Calculated properties

With GGA-PBEsol, we obtain for Au$_{2}$Ga$_{2}$HfSr [P$\bar{6}$m2] (remark: without LO-TO splitting) a top optical phonon of 208 cm-1.

Calculations on RbCl [P63/mmc] with GGA-PBEsol (remark: without LO-TO splitting) yield a top optical phonon of 156 cm-1. Experimentally, RbCl (Fm-3m) has a highest zone-centre phonon of 118 cm⁻¹ (film, far-infrared transmission).

Calculations on Al$_{4}$AuGaSc [P4/mmm] with GGA-PBEsol (remark: without LO-TO splitting) yield a top optical phonon of 326 cm-1.

With GGA-PBEsol, we obtain for AgInSeTe [I2$_{1}$2$_{1}$2$_{1}$] (remark: without LO-TO splitting) a top optical phonon of 190 cm-1.

Calculations on YScPdCu [F-43m] with HISS (remark: without LO-TO splitting) yield a top optical phonon of 211 cm-1.

With GGA-PBEsol, we obtain for Ba2GeO4 [I4/mmm] (+2% uniaxial strain along [001], other dimensions held) (remark: without LO-TO splitting) a top optical phonon of 499 cm-1.

Calculations on inverse spinel Cd$_{2}$O$_{4}$Sn [Imma] with r²SCAN (remark: without LO-TO splitting) yield a top optical phonon of 615 cm-1.

With GGA-PBEsol, we obtain for ordered Cd$_{0.25}$Zn$_{0.75}$O [P$\bar{4}$m2] (remark: without LO-TO splitting) a top optical phonon of 521 cm-1.

With GGA-PBEsol, we obtain for Ir$_{3}$LaPt$_{2}$ [P6/mmm] (remark: without LO-TO splitting) a top optical phonon of 217 cm-1.

Calculations on Ge$_{2}$Sc [Cmcm] (+3.6% [001] uniaxial strain) with GGA-PBEsol (remark: without LO-TO splitting) yield a top optical phonon of 267 cm-1.

With HSEsol, we obtain for γ-TiAl [P4/mmm] (remark: without LO-TO splitting) a top optical phonon of 305 cm-1.

Calculations on CsI$_{2}$ [C2/m] (under biaxial strain of +2% in the (100) plane, other dimensions fixed) with GGA-PBEsol (remark: without LO-TO splitting) yield a top optical phonon of 156 cm-1.

Calculations on ordered Cd$_{0.75}$Zn$_{0.25}$S$_{0.5}$Te$_{0.5}$ [P3m1] (under 6 GPa pressure) with LDA+SOC (remark: without LO-TO splitting) yield a top optical phonon of 347 cm-1.

With PET-OMAD-S (machine-learned potential), we obtain for AlCuRu$_{2}$ [Pmmm] (remark: without LO-TO splitting) a top optical phonon of 329 cm-1.

Calculations on Ag$_{2}$Se$_{4}$SiZn [I$\bar{4}$2m] (in the Ag$_{2}$ZnSiS$_{4}$ lattice) with r²SCAN (remark: without LO-TO splitting) yield a top optical phonon of 480 cm-1.

Calculations on ClHIn [I4/mmm] (under 2 GPa pressure) with PET-OMAD-S (machine-learned potential) (remark: without LO-TO splitting) yield a top optical phonon of 4041 cm-1.

With EAM (force field), we obtain for AuPd$_{4}$ [Immm] (biaxially strained by +1% in the (010) plane) (remark: without LO-TO splitting) a top optical phonon of 193 cm-1.

With PET-OMat-S (machine-learned potential), we obtain for Cu2SnSeTe2 [Cmc21] (remark: without LO-TO splitting) a top optical phonon of 181 cm-1.

Calculations on Al$_{5}$Ni$_{4}$Rh [P4/mmm] with PET-OMat-S (machine-learned potential) (remark: without LO-TO splitting) yield a top optical phonon of 369 cm-1.

With r²SCAN, we obtain for C$_{2}$CsS$_{6}$Sc [R$\bar{3}$] (remark: without LO-TO splitting) a top optical phonon of 896 cm-1.

With r2SCAN+D3(BJ), we obtain for K2MgH3F [Immm] (+2% biaxial strain in the (001) plane, other dimensions held) (remark: without LO-TO splitting) a top optical phonon of 1173 cm-1.

With r²SCAN, we obtain for MnNb$_{2}$Zr [Immm] (remark: without LO-TO splitting) a top optical phonon of 240 cm-1.

With HSE06, we obtain for MgO2 [Pa-3] (+3% uniaxial strain along [001], other dimensions held) (remark: without LO-TO splitting) a top optical phonon of 966 cm-1.

With GGA-PBEsol, we obtain for LiMoOsAl [F-43m] (+1.2% biaxial strain in the (001) plane) (remark: without LO-TO splitting) a top optical phonon of 473 cm-1.